First-principles data

In the lab, unstrained Sn (I41/amd) shows a volume of 27.06 Å³/atom (298 K, diffraction). DFT-PBEsol gives fcc Sn (uniaxial strain ∥ [111]: +2.4%) (remark: doubtful: the k-mesh, or the interpolation on it, may be too coarse) an atomic volume of 26.6 Å³ per atom. In experiments on TaRu (P4/mmm), the volume is 15.37 Å³/atom (diffraction). DFT (LDA) predicts that TaRu in P4/mmm has an atomic volume of 15.1 Å³ per atom. WC gives Hg3Zn3SeTe5 in P3m1, no. 156 an atomic volume of 29.9 Å³ per atom. MEAM (force field) gives Fe13Mn3 in P4/mmm, no. 123 an atomic volume of 11.8 Å³ per atom.